Formula  Space group  Case  Method  Average volume per atom [Å³/atom]  measured
L12 Rh₃Nb  -  biaxially strained by -3% in the (111) plane  PET-OMat-S (machine-learned potential)  14.2  unstrained Rh3Nb (Pm-3m): volume = 14.34 Å³/atom (diffraction)
Ga₄Al₂InP₄Sb₃  Cm, #8  -  r2SCAN  24.4  -
Be2SSe  I-42d  at 5 GPa  LDA  14.3  -
Li₂RbAs  Fm3̄m, #225  -  HSE06  21.6  -
TiHf₂SiC₄  P3m1, #156  at 4 gigapascals  PBEsol  13.4  -
Nb3Rh  Pm-3n  -1% biaxial strain in the (111) plane  MS1  16.7  unstrained Nb3Rh (Pm-3n): volume = 16.73 Å³/atom (diffraction)
AlB₂N₃  Imm2, #44  at 8 gigapascals  PET-OMAD-S (machine-learned potential)  7.1  -
ordered AlP₀.₂Sb₀.₈  R3m, #160  -  r2SCAN  27.6  -
zinc selenide  -  -  r2SCAN  22.7  volume = 22.76 Å³/atom (diffraction)
BaSrAu4  Immm  -  HSE12s  27.6  -
Ba4Tl3InAs4  Cm  -  PBEsol  32.6  -
InSn₂Au  P4/mmm, #123  -  LDA  22.4  -
SnCdTe₂  R3̄m, #166  -  BEEF-vdW  31.7  -
BaTiF6  R-3m  -1.2% uniaxial strain along [11-20]  PET-OMat-S (machine-learned potential)  15.0  -
Na2MgSbH  P4/mmm  -  LDA  18.3  -
Rh₂Ta  Cmmm, #65  biaxially strained by +1.6% in the (001) plane  optB88-vdW  15.5  -
1T-niobium disulfide  -  -  HSE06+D3(BJ)  17.7  -
InAg₂Sr  F4̄3m, #216  -  HISS  24.8  -
InSnPSe  P3m1, #156  -  optB86b-vdW  27.7  -
SnHgAg₂S₂Te₂  Fmm2, #42  -  HSE06  29.3  -
MoCa₂O₅  C2, #5  at 3 gigapascals  HSE06  14.6  -
Sb₄Se₃  R3̄m, #166  -  r2SCAN+D3(BJ)  28.4  -
MgCu4Sn  F-43m  +2% biaxial strain in the (001) plane  r2SCAN  14.6  -
ordered In₀.₈Ga₀.₂P₀.₄Sb₀.₆  R3m, #160  biaxially strained by +1% in the (0001) plane  HSE06  30.4  -